Calculated properties

r2SCAN+rVV10 predicts that chalcopyrite-type CuPN2 has a bulk elastic modulus of 228 GPa.
r2SCAN gives Sb2O3 [P21/c, no. 14] a ΔH_f of -1.36 eV/atom. Measurements on Sb4O6 (phase not stated) find a formation enthalpy of -344 kcal/mol (298 K).
PBEsol+DMFT at 600 K with a fixed double counting, paramagnetic gives PtFe3 [R-3m, no. 166] (double counting: fixed, kelvin: 600) a band gap of the paramagnetic state from DMFT of 0.0 eV, a maximum single-axis long-lived local moment of the paramagnetic phase from DMFT of 2.4 Bohr magnetons and a maximum DMFT instantaneous local moment √⟨m_z²⟩ of 2.71 Bohr magnetons.
r2SCAN gives BeMgO2 [Pna21, no. 33] a volume per atom of 9.0 Å³/atom.
r2SCAN gives CoFeSi [Pnma, no. 62] (spin polarisation off) a ΔH_f of -0.11 eV/atom.
r2SCAN+U predicts that Pt2NiLiO6 [C2/m, no. 12] has a crystallographic density D_x of 7.95 g cm⁻³ and a ΔE vs. competing phases of 69 meV atom⁻¹.
r2SCAN gives Na3Bi [Fm-3m] a volume per atom of 27.5 Å³/atom.
PBE predicts that LaSb2 [Cmce, no. 64] has a crystallographic density D_x of 6.81 g cm⁻³, a ΔE vs. competing phases of -7 meV atom⁻¹, an E_coh of 4.09 eV/atom and an electronic density of states at the Fermi level N(E_F) of 0.34 per eV per atom.
r2SCAN+U gives TiMgSiO5 [C2/c, no. 15] a volume per atom of 11.2 Å³/atom.
r2SCAN+U gives MnCu2Cl4 [I-4, no. 82] a magnetic moment per atom of 0.00 Bohr magnetons per atom.
r2SCAN+U gives Mn3F8 [C2, no. 5] a largest atomic magnetic moment of 4.17 Bohr magnetons, a magnetization of 0.95 T and an energy by which FM order is favored over the best competing order of 11 meV per magnetic atom.
PBE predicts that Ga2Cr [P6/mmm, no. 191] has a volume per atom of 15.4 Å³/atom.
r2SCAN gives ZrKRbF6 [R3, no. 146] a ΔH_f of -3.64 eV/atom.
r2SCAN gives Be3Sr2O5 [P321, no. 150] a bulk elastic modulus of 117 GPa.
r2SCANh predicts that Sr5Sn2As6 [Pbam] has a volume per atom of 29.1 Å³/atom. Experiment gives it a volume of 28.80 Å³/atom (150 K, diffraction).
r2SCAN+rVV10 gives Au3Rb5S4 [C2, no. 5] a magnetic moment per atom of 0.00 Bohr magnetons per atom.
PBE predicts that CsB2F7 [Pba2, no. 32] has a volume per atom of 18.3 Å³/atom.
PBE against the same mixture gives PdZrF6 [R-3] (compare: mixture) a formation energy from competing phases (GGA-PBE) of -2 meV atom⁻¹.
r2SCAN gives CaZrCoSi [P4/nmm] (remark: the magnetic order is undecided) a largest atomic magnetic moment of 0.87 Bohr magnetons, a magnetization of 0.17 T, an absolute value of the spin polarization at E_F of 14 % and an energy by which FM order is favored over the best competing order of 2 meV per magnetic atom.
LAK predicts that ThCr2Si2-type Zn2BaP2 has a magnetic moment per atom of 0.00 Bohr magnetons per atom.
DD-r2SCANH with spin-orbit coupling predicts that Al3SbSe4 [P21/m, no. 11] has a calculated bandgap energy of 1.91 eV.
r2SCAN+rVV10 gives Mg3CdS4 [Pmmm] a ΔH_f of -1.44 eV/atom.
HSE06 predicts that TaAgS3 [Cmcm, no. 63] has an E_g (HSE06) of 0.39 eV.
r2SCAN+U gives SmMnO3 [Pnma] (remark: 4f moments left out) a largest atomic magnetic moment of 3.35 Bohr magnetons, a magnetization of 0.79 T and an energy by which FM order is favored over the best competing order of 5 meV per magnetic atom.